Computed values

1. CuRe2Co3Si3 (Amm2): DFT-LDA mean density of states in a window of roughly ±0.4 eV centred on EF 0.927 states/eV per atom
2. wolframite-type magnesium molybdate (P2/c, monoclinic), (010)-oriented surface, slab thickness = 11.4 Å: HSE06 hybrid DFT calculated band-gap energy 4.32 eV; vs expt.: bulk MgMoO4 (C2/m): band gap = 4.97 eV (single crystal, optical absorption edge)